Within LAK, L12 Zr3Al is found to have a lattice parameter a of 4.453 Å. Measurements on Zr3Al (Pm-3m) find a = 4.372 Å (Cu3Au type). HfB2O5 (space group P21/c) was studied in revTPSS, where its average volume per atom equals 8.5 Å³ per atom. Au2 Y1 (space group #139) was studied in BEEF-vdW, with its ensemble's spread, where its E_f equals -0.86 eV atom⁻¹. In experiments on Au2 Y1 (I4/mmm), the formation enthalpy is -253.8 kJ/mol (high-temperature direct synthesis calorimetry). O29 W10 (space group #10) was studied in r2SCAN+rVV10, where its lattice parameter a equals 12.043 Å, its lattice parameter b equals 3.772 Å, its c-axis lattice parameter equals 23.648 Å and its β equals 94.40 degrees. As measured, it has a = 12.08, b = 3.782, c = 23.62 Å (polycrystal, powder X-ray diffraction, on the paper's own axes). chalcopyrite copper aluminium ditelluride was studied in r2SCAN+D3, where its lattice parameter a equals 6.006 Å and its c-axis lattice parameter equals 11.938 Å. Experimentally, it has a = 5.964, c = 11.78 Å (chalcopyrite). Within revTPSS, Ba2 Bi1 In1 S5 (space group #36) is found to have a lattice parameter a of 4.191 Å, a lattice parameter b of 18.386 Å and a c-axis lattice parameter of 12.798 Å. In the lab, it shows a = 4.253, b = 18.252, c = 12.685 Å (293 K, diffraction, on the paper's own axes). Within DFT (r2SCAN), europium diselenide (space group #140) is found to have an average volume per atom of 25.9 Å³ per atom. Within vdW-DF-cx, tetraindium triselenide (space group #58) is found to have a calculated electronic band gap of 0.00 eV. In the lab, it shows a band gap of 0.65 eV. YMnO3 (space group P63cm) was studied in HSEsol, where its site-resolved spin magnetic moment of Mn equals 3.20 Bohr magnetons. When it is measured, the ordered moment is 2.9 μB (hexagonal, for Mn, 30 K, neutron powder diffraction). Within vdW-DF-cx, B32 LiIn is found to have a longitudinal elastic wave velocity of 3.25 km s⁻¹, a speed of sound (shear) of 1.60 km s⁻¹ and a Debye temperature TD of 180 K. Within DFT (r2SCAN), Ba1 Ho2 O5 Zn1 (space group #62) is found to have a lattice parameter a of 12.267 Å, a lattice parameter b of 5.682 Å and a c-axis lattice parameter of 7.028 Å. In experiments on it, a = 12.342, b = 5.712, c = 7.071 Å (powder X-ray Rietveld refinement, on the paper's own axes). dithallium trioxide (space group #206) was studied in HSEsol, where its calculated electronic band gap equals 0.33 eV. As measured, Tl2O3 (Ia-3) has a band gap of 1.4 eV (degenerate n-type). Within rVV10, Bi2 Cl3 Cs3 I6 (space group #164) is found to have an average volume per atom of 42.3 Å³ per atom. Within DFT (LDA), In2 O16 Rb2 Te6 (space group #2) is found to have an E_f of -1.52 eV atom⁻¹. NASICON-type RbTi2(PO4)3 was studied in DFT (r2SCAN), where its E_f equals -2.79 eV atom⁻¹. β-cadmium tellurite (space group #62) was studied in r2SCANh, where its calculated electronic band gap equals 3.79 eV. In the lab, CdTeO3 (phase not stated) shows a band gap of 3.9 eV (direct). Within DFT (PBEsol), defect chalcopyrite mercury gallium sulfide is found to have an E_f of -0.57 eV atom⁻¹. Within BEEF-vdW, H2 Mg7 O16 Si4 (space group #5) is found to have an average volume per atom of 9.7 Å³ per atom. Experimentally, H2 Mg7 O16 Si4 (Pmma) has a volume of 9.28 Å³/atom (diffraction). Within DFT (PBE), dicalcium cuprate (space group #71) is found to have a site-resolved spin magnetic moment of Cu of 0.27 Bohr magnetons. Measurements on it find an ordered moment of 0.1 μB (for Cu, approximate value). MnSiO3 (space group P21/c) was studied in optB88-vdW, where its site-resolved spin magnetic moment of Mn equals 4.08 Bohr magnetons. CdI2-type titanium(II) chloride (space group #164) was studied in DFT (r2SCAN), where its E_f equals -1.80 eV atom⁻¹. Measurements on it find a formation enthalpy of -513.8 kJ/mol (298 K). Within B3LYP, ilmenite nickel titanium trioxide (space group #148) is found to have a calculated electronic band gap of 4.45 eV. Within r2SCAN+D4, Se5 Sn1 Sr2 (space group #18) is found to have an E_f of -1.38 eV atom⁻¹. Zr2InC MAX phase was studied in revPBE+D3, where its incompressibility equals 131 GPa. As measured, it has a bulk modulus of 127 GPa (211 MAX phase, hexagonal, powder, high-pressure XRD in DAC). Within B3LYP, spinel zinc chromite is found to have a highest Γ-point phonon frequency including LO-TO splitting of 700 1/cm. LaAl (space group Cmcm) was studied in vdW-DF-cx, where its E_f equals -0.42 eV atom⁻¹. hcp Mg (space group P63/mmc) was studied in optB88-vdW, where its C33 equals 56.4 GPa, its C44 equals 16.1 GPa and its C66 equals 16.5 GPa. When Mg (P63/mmc) is measured, the C33 is 61 GPa (hcp, single crystal, 298 K), the C44 is 16.8 GPa (hexagonal, single crystal) and the C66 is 16.9 GPa (hexagonal, single crystal, 298 K). 1T-ZrS2 (space group P-3m1) (on the r2SCAN+rVV10 structure) was studied in r2SCAN+rVV10 with independent particles and HSE06's gap, at 589 nm, where its refractive index (RI) equals 3.30 and its double refraction equals 0.537. As measured, it has a refractive index of 3.14 (at 589 nm, middle principal value). Within PBE+D3, thortveitite-type dimanganese diphosphate (remark: D3 may have made this false) is found to have an average volume per atom of 11.5 Å³ per atom. When Mn2P2O7 (C2/m) is measured, the volume is 11.45 Å³/atom (diffraction). Within LAK, rock-salt baria (remark: without LO-TO splitting) is found to have a highest Γ-point phonon frequency of 107 1/cm. When it is measured, the highest zone-centre phonon is 146 cm⁻¹ (infrared TO mode). wolframite-type indium orthoniobate was studied in r2SCAN+D3, where its E_f equals -2.53 eV atom⁻¹. tetraboron carbide (space group #8) was studied in MS2, where its calculated direct band gap equals 3.66 eV. As measured, B4C (R-3m) has a band gap of 2.09 eV (optical measurements).